First-principles data

Q: What does BEEF-vdW give for AsCsZn (P4/nmm)?
A: The theoretical band gap is 0.0 eV.

Q: What does r²SCAN give for MgNb2O6 (C2/m)?
A: The theoretical band gap is 4.4 eV.
As measured, MgNb2O6 (Pbcn) has an optical gap of 4.2 eV (single crystal, 15 K, optical absorption edge).

Task: estimate the GGA-PBEsol result for Ba3CaS4 (P4/mmm) (on the lattice of Ba3CaSe4).
Answer: theoretical band gap 2.2 eV

Task: estimate the TASK result for Al3BSb4 (Amm2).
Answer: theoretical band gap 0.3 eV

Q: What does DFT-LDA give for Al4As2InSb3 (I-4m2)?
A: The theoretical band gap is 0.9 eV.

Q: What does GGA-PBEsol give for cubic dicalcium germanide?
A: The theoretical band gap is 0.5 eV.

Task: estimate the GGA-PBEsol result for Ag2AuNi (R3m).
Answer: theoretical band gap 0.0 eV

Q: What does r²SCAN give for Cu3Y2Zn (R-3m)?
A: The theoretical band gap is 0.0 eV.

Q: What does HSE06+D3(BJ) give for Nb4S3Se5 (P3m1)?
A: The theoretical band gap is 0.0 eV.

Task: estimate the r²SCAN result for Cu3Hf2Pd (P4mm).
Answer: theoretical band gap 0.0 eV

Q: What does rMS-RPBEl give for AuCu I?
A: The theoretical band gap is 0.0 eV.

Q: What does HSE give for SiO2 (silica) (Cc) (-0.8% biaxial strain in the (010) plane)?
A: The theoretical band gap is 7.6 eV.
When unstrained SiO2 (amorphous, fused silica) is measured, the band gap is 9.0 eV (298 K).